Computed values

[r2SCAN] PdZn (space group Pmmn): transverse sound velocity vt of the polycrystalline aggregate = 1.798 km/s, ΘD (elastic) = 249.4 K
[HSE06+D3] Al2Cd2Se3Te2 (space group P-3m1), cell parameters taken from Mg2Al2Se3Te2: theoretical direct gap Eg,dir = 1.815 eV
[r²SCAN+D3(BJ)] CCl6In4O (space group R3m): V/N = 30.2 Å^3/atom
[MACE-MPA-0 (machine-learned potential)] CrVAl (space group I4mm): E_form = -0.18 eV/atom
[optPBE-vdW] NO3Zr6 (space group R3): density of states N(E) averaged over approximately EF ± 0.4 eV = 0.414 states/eV per atom
[HSE06+D3(BJ)] Hf3SSeTe4 (space group P3m1), at 6 GPa: density of states N(E) averaged over approximately EF ± 0.2 eV = 0.155 states/eV per atom
[rVV10] Cl2ORu (space group Immm), at a pressure of 6 GPa: theoretical band gap = 0.00 eV
[HSE06+D3] Kr (space group Fm-3m): theoretical direct gap Eg,dir = 8.644 eV; vs observed: Kr (solid, Fm-3m): band gap = 11.7 eV (20 K, optical absorption)
[HSE12] scandium dioxide (space group C2/m), ε_biax = +2.4% in the (001) plane: theoretical band gap = 5.75 eV
[HSE06+D3] Ga3InSe2Te2 (space group Cm), ε_[010] = -1%, uniaxial: theoretical band gap = 1.08 eV
[HSE06+D3] C7H3F2N (space group P21/m), at a pressure of 3 GPa: V/N = 9.9 Å^3/atom; vs observed: C7H3F2N (P21/m) at ambient pressure: volume = 11.80 Å³/atom (172 K, diffraction)
[PET-OMat-S (machine-learned potential)] CoCuRu2W4 (space group Amm2): lowest optical phonon frequency at Γ (imaginary shown as negative) = 69.50 1/cm
[PBEsol] FeMnPb2 (space group P4/mmm): net magnetic moment μ = 1.57 μB/atom
[MACE-MPA-0 (machine-learned potential)] Al4La2NiSi2 (space group I4/mmm): E_form = -0.60 eV/atom
[r2SCAN] HfTi3CN2 (space group P1), -0.8% uniaxial strain along [100]: density of states N(E) averaged over approximately EF ± 0.4 eV = 0.333 states/eV per atom, E(ε) − E(0) = 0.760 meV/atom, uniaxial tensile stress (negative in compression) = -2.664 GPa
[rVV10] Rn (space group Fm-3m): conduction-band effective mass = 0.26 m₀